DFT results

La2ThSi6CN10 in No. 35
functional: r2SCAN meta-GGA
computed bandgap energy: 2.23 eV

Sc3In3Te4I4 in R3m
functional: r2SCAN+rVV10
computed bandgap energy: 0.55 eV

Li2Hg in P6222
functional: r2SCAN meta-GGA
computed bandgap energy: 0.00 eV

TiReGe in No. 189
functional: r2SCAN meta-GGA
computed bandgap energy: 0.00 eV

Ca2MgPd3 in No. 166
functional: r2SCAN meta-GGA
computed bandgap energy: 0.00 eV

ScGaO3 in No. 185
functional: r2SCAN meta-GGA
computed bandgap energy: 3.93 eV

InAlO3 in R-3
functional: G0W0 with spin-orbit coupling
computed bandgap energy: 5.16 eV

PbBi6O12 in P-1
functional: HSE06 hybrid DFT
computed bandgap energy: 1.74 eV

Hf3TaPbBi3 in No. 146
functional: r2SCAN meta-GGA
computed bandgap energy: 0.00 eV

BiInTe2 in R-3m
functional: r2SCAN+rVV10
remark: without spin-orbit coupling
computed bandgap energy: 0.00 eV

Ba2SrTeO6 in No. 12
functional: HSE06 hybrid DFT
computed bandgap energy: 5.35 eV

ScGaAs2 in No. 26
functional: an optimally tuned hybrid with spin-orbit coupling
computed bandgap energy: 1.44 eV

MgRh2S4 in No. 227
functional: DD-r2SCANH with spin-orbit coupling
computed bandgap energy: 1.93 eV

SiAsPS6 in No. 9
functional: r2SCAN+rVV10
computed bandgap energy: 1.95 eV

LiAlSiS4 in No. 7
functional: HSE06 hybrid DFT
computed bandgap energy: 4.55 eV

CdCN2 (cadmium carbodiimide) in No. 166
functional: r2SCAN+D4
computed bandgap energy: 2.83 eV

VSe in P63/mmc
functional: HSE06 hybrid DFT
computed bandgap energy: 2.69 eV

BaPbHf2(BO3)4 in No. 155
functional: HSE06 hybrid DFT
computed bandgap energy: 5.79 eV

Ca5P8 in No. 12
functional: HSE06 hybrid DFT
computed bandgap energy: 1.88 eV

Ca3PrGe4 in No. 25
functional: MS2
remark: 4f levels left out
computed bandgap energy: 0.00 eV

Co2AlRh3S8 in No. 160
functional: HSE06 hybrid DFT
computed bandgap energy: 0.70 eV

AgCuO3 in No. 9
functional: HSE06 hybrid DFT
computed bandgap energy: 1.78 eV

MgAl2SiAs4 in Pc
functional: r2SCANh
computed bandgap energy: 1.94 eV

Cu4MgNb2Te8 in No. 119
functional: HSE06 hybrid DFT
computed bandgap energy: 1.46 eV

Au7InGa3Rh3O14 in No. 146
functional: HSE06 hybrid DFT
computed bandgap energy: 1.67 eV

FeF4 (iron(IV) fluoride) in No. 88
functional: r2SCAN+U
computed bandgap energy: 1.78 eV

Ga2Al2Sb3As in No. 5
functional: r2SCANh
computed bandgap energy: 1.43 eV

GeOF2 in Pna21
functional: HSE06 hybrid DFT
computed bandgap energy: 6.71 eV

spinel ZnSc2S4
functional: r2SCAN meta-GGA
computed bandgap energy: 0.94 eV
experiment: band gap 2.07 eV (powder, diffuse reflectance)

Ti2ReB2 in No. 127
functional: r2SCAN meta-GGA
computed bandgap energy: 0.00 eV

Ag2Ti2O2(AsO4)(PO4) in No. 33
functional: HSE06 hybrid DFT
computed bandgap energy: 4.02 eV

SrBiTiNbO6 in F-43m
functional: r2SCAN meta-GGA
computed bandgap energy: 0.00 eV